First-principles data

cubic perovskite silver niobium oxide was studied in MACE-MPA-0 (machine-learned potential), where its ΔHf equals -1.90 eV/atom.

Within DFT (PBEsol), 6H-silicon carbide in P63mc (-2.4% (11-20) biaxial strain) is found to have a hole conductivity effective mass (directional harmonic mean) of 0.584 m_0, a strain energy Es of 20.82 meV per atom and a direction-averaged in-plane stress σip (positive for tension) of -13.77 GPa. In the lab, unstrained SiC (6H, P63mc) shows a hole mass of 1 m_e.

La2PbS4 in I-42d (uniaxial [110] strain of +3%, laterally clamped) was studied in DFT (PBE), where its strain energy Es equals 4.710 meV per atom and its σ_uniaxial (tensile > 0) equals 1.898 GPa.

LaFeO2S in P4/mmm was studied in PET-OMat-S (machine-learned potential) (remark: without LO-TO splitting), where its highest optical phonon frequency at Γ equals 444 cm⁻¹.

Within revPBE, a two-dimensional crystal of PtTe2 (platinum ditelluride) (biaxial strain ε∥ = +2%) is found to have a computed lowest direct bandgap of 0.832 eV.

Within rev-vdW-DF2, WSeTe in P-3m1 (+2% (0001) biaxial strain) is found to have a strain energy Es of 10.01 meV per atom and a direction-averaged in-plane stress σip (positive for tension) of 3.435 GPa.

Within MACE-MPA-0 (machine-learned potential), RuCoPdNi in Pmmm is found to have a cell volume per atom of 12.9 Å^3/atom.

MoTiS4 in P-4m2 was studied in DFT (PBEsol), where its density equals 4.401 g/cm^3, its average nearest-neighbor distance equals 2.431 angstrom, its unit cell dimension a equals 4.148 angstrom, its lattice constant c equals 5.965 angstrom and its avg. NN distance at the Mo site (4 neighbors) equals 2.423 angstrom.

Within revPBE, ordered W0.5Mo0.5Si2 in P2 (-3% (001) biaxial strain) (remark: doubtful: the gap is so narrow that the bands may be crossed or inverted) is found to have a computed lowest direct bandgap of 0.594 eV.

Within DFT (PBE), MgO2 (magnesium peroxide) in I41/amd is found to have a cell volume per atom of 12.8 Å^3/atom.

Within DFT (PBEsol), Ni4SiGe3 in Pm (+3% biaxial strain in the (010) plane, other dimensions held) is found to have a DOS near EF (about ±0.2 eV) of 0.364 states/eV per atom.

Within PW91, ZrW2 in Fd-3m is found to have a DOS near EF (about ±0.2 eV) of 0.476 states/eV per atom.

Within DFT (PBEsol), MgGeO3 (magnesium metagermanate) in R32 (-2.4% (0001) biaxial strain) is found to have an effective mass of electrons of 0.32 m_0.

CoPt2Ni in Pmmm (-4.5% (001) biaxial strain) was studied in DFT (PBEsol), where its DOS near EF (about ±0.2 eV) equals 1.201 states/eV per atom, its average vF equals 3.104 10⁵ m/s, its spin polarisation of the electronic states near the Fermi level equals -41.67 %, its maximum site-projected spin moment equals 1.876 μB, its strain energy Es equals 82.96 meV per atom and its direction-averaged in-plane stress σip (positive for tension) equals -22.11 GPa.

FeCoB2 in Pmn21 (uniaxial strain ε = +1.5% along [010]) was studied in DFT (PBEsol), where its longest center-to-vertex distance in the Fe coordination polyhedron equals 2.137 angstrom and its mean transverse normal strain equals -0.491 %.

ordered CdS0.5Se0.5 in P3m1 was studied in PET-OMAD-S (machine-learned potential), where its cell volume per atom equals 26.4 Å^3/atom.

Within rev-vdW-DF2, ordered Sn0.25Ge0.75S in Pm is found to have a density of 4.419 g/cm^3, an average nearest-neighbor distance of 2.481 angstrom, a unit cell dimension a of 4.305 angstrom, a unit-cell edge length b of 3.766 angstrom, a lattice constant c of 10.77 angstrom and an angle β between the conventional lattice vectors a and c of 90.18 deg.

Within DFT (PBEsol), ordered Mg0.25Zn0.75Te in I-42m is found to have a cell volume per atom of 29.2 Å^3/atom.

Within DFT (r2SCAN), HgBi2O6 in P42/mnm (remark: doubtful) is found to have a DOS near EF (about ±0.4 eV) of 0.167 states/eV per atom.

Fe3Co2Ni in P4/mmm (ε_biax = +1% in the (100) plane, all other strains zero) was studied in DFT (PBE), where its DOS near EF (about ±0.2 eV) equals 1.051 states/eV per atom, its spin polarisation of the electronic states near the Fermi level equals -71.07 %, its maximum site-projected spin moment equals 2.813 μB, its strain energy Es equals 2.183 meV per atom and its direction-averaged in-plane stress σip (positive for tension) equals 3.627 GPa.

Within DFT (r2SCAN), TaV4Si3 in I4/mcm is found to have a cell volume per atom of 13.6 Å^3/atom.

AlB2-type CaGa2 in P6/mmm was studied in TPSS, where its cell volume per atom equals 22.7 Å^3/atom.

Within PET-OMat-S (machine-learned potential), NaCaAlAs2 in Pmmm (remark: doubtful: it relaxed to a cell whose proportions differ from the given one's by over 8%) is found to have a lowest zone-center optical phonon frequency (negative if imaginary) of 82.18 cm⁻¹.

Within DFT (PBEsol), ScMn4Al8 in I4/mmm (+0.5% uniaxial strain along [100]) is found to have a cell volume per atom of 14.0 Å^3/atom. When unstrained ScMn4Al8 (I4/mmm) is measured, the volume is 14.99 Å³/atom (diffraction).

PbCdSn2S4 in C2/m was studied in MACE-MPA-0 (machine-learned potential) (remark: without LO-TO splitting), where its highest optical phonon frequency at Γ equals 254 cm⁻¹.

Fe3Co3Pt2 in Pmmm (uniaxial strain ε = +2.25% along [100]) was studied in DFT-LDA, where its computed band gap Eg equals 0.00 eV.

A two-dimensional crystal of Mo3Se5S was studied in hybrid DFT (HSE06), where its computed lowest direct bandgap equals 1.960 eV.

Within HSE06@PBE, MgCd2Te3 in P3m1 (+1% biaxial strain in the (0001) plane) is found to have a computed band gap Eg of 1.82 eV.

Within DFT (PBEsol), Li2TiMoO4 in P-6m2 (remark: doubtful) is found to have a DOS near EF (about ±0.2 eV) of 0.481 states/eV per atom and a maximum site-projected spin moment of 0.473 μB.

Within DFT (PBEsol), WMoSe4 in P-6m2 (+2% biaxial strain in the (0001) plane, other dimensions held) is found to have a computed band gap Eg of 0.77 eV. As measured, Mo0.5W0.5Se2 (monolayer, P63/mmc) has an optical gap of 1.65 eV (monolayer, 12 K, photoluminescence).

Within GLLB-SC, Cd3SeTe2 in P63mc is found to have a computed band gap Eg of 0.83 eV.

ordered W0.125Mo0.875N in P3m1 was studied in DFT (PBE), where its DOS near EF (about ±0.4 eV) equals 0.404 states/eV per atom.